Computed values

1. rhombohedral Ga2Al2BSb5 (No. 160): DFT (PBEsol) (remark: without LO-TO splitting) highest Γ-point phonon frequency 547 cm-1
2. rhombohedral ZnHfO3 (No. 148): r2SCAN+D3(BJ) (remark: without LO-TO splitting) highest Γ-point phonon frequency 677 cm-1
3. trigonal TiAs2O6Cl2 (No. 147): rVV10 (remark: without LO-TO splitting) highest Γ-point phonon frequency 870 cm-1
4. Sr2AgSb (R-3m): PET-OMat-S (machine-learned potential) (remark: without LO-TO splitting) highest Γ-point phonon frequency 110 cm-1
5. trigonal B3P2N (No. 156): PET-OMat-S (machine-learned potential) (remark: without LO-TO splitting) highest Γ-point phonon frequency 1086 cm-1
6. tetragonal Mn4Co3Ni (No. 123): MEAM (force field) (remark: without LO-TO splitting) highest Γ-point phonon frequency 283 cm-1
7. trigonal Ga4B2As3Sb3 (No. 156), +1% biaxial strain in the (0001) plane: N12 (remark: without LO-TO splitting) highest Γ-point phonon frequency 631 cm-1
8. Y3GaO6 (Cmc21), at 4 GPa: SevenNet-l3i5 (machine-learned potential) (remark: without LO-TO splitting) highest Γ-point phonon frequency 650 cm-1
9. orthorhombic TiVSn2O8 (No. 71): r2SCAN meta-GGA (remark: without LO-TO splitting) highest Γ-point phonon frequency 791 cm-1
10. rhombohedral Hg4BeSeTe4 (No. 160): DFT (PBEsol) (remark: without LO-TO splitting) highest Γ-point phonon frequency 455 cm-1
11. trigonal RuIr2Ag (No. 156): MACE-MPA-0 (machine-learned potential) (remark: without LO-TO splitting) highest Γ-point phonon frequency 180 cm-1
12. trigonal EuMn2P2 (No. 164), on the lattice of EuMn2As2: PET-OMat-S (machine-learned potential) (remark: without LO-TO splitting) highest Γ-point phonon frequency 353 cm-1
13. orthorhombic Hg4S2SeTe (No. 38): r2SCAN meta-GGA (remark: without LO-TO splitting) highest Γ-point phonon frequency 245 cm-1
14. monoclinic Mo3S2SeTe3 (No. 8): PET-OMAD-S+D3(BJ) (machine-learned potential) (remark: without LO-TO splitting) highest Γ-point phonon frequency 405 cm-1
15. trigonal Co2AlGe2 (No. 164): DFT (PBEsol) (remark: without LO-TO splitting) highest Γ-point phonon frequency 359 cm-1
16. triclinic YBr2Cl (No. 1): r2SCAN+D3(BJ) (remark: without LO-TO splitting) highest Γ-point phonon frequency 264 cm-1
17. monoclinic Tl2HSBr (No. 11), -1% uniaxial strain along [100]: r2SCAN meta-GGA (remark: without LO-TO splitting) highest Γ-point phonon frequency 2620 cm-1
18. AlScIn2N4 (Cmmm): MACE-MPA-0 (machine-learned potential) (remark: without LO-TO splitting) highest Γ-point phonon frequency 595 cm-1
19. rhombohedral tantalum(IV) sulfide (No. 166), -0.8% biaxial strain in the (0001) plane: rVV10 (remark: without LO-TO splitting) highest Γ-point phonon frequency 364 cm-1 [measured: unstrained TaS2 (2H, P63/mmc): highest zone-centre phonon = 404 cm⁻¹ (single crystal, 300 K, Raman spectroscopy)]
20. cubic Rb2NaZnF6 (No. 225): PET-MAD-S 1.6 (machine-learned potential) (remark: without LO-TO splitting) highest Γ-point phonon frequency 458 cm-1
21. cubic Zr3Sn (No. 221): SevenNet-l3i5 (machine-learned potential) (remark: without LO-TO splitting) highest Γ-point phonon frequency 145 cm-1
22. tetragonal BaCdGa3 (No. 119): HSE06 hybrid DFT (remark: without LO-TO splitting) highest Γ-point phonon frequency 189 cm-1
23. cubic CuAl3 (No. 223): PET-OMAD-S (machine-learned potential) (remark: without LO-TO splitting) highest Γ-point phonon frequency 513 cm-1
24. In3Te4 (R-3m), -0.5% biaxial strain in the (0001) plane: rVV10 (remark: without LO-TO splitting) highest Γ-point phonon frequency 140 cm-1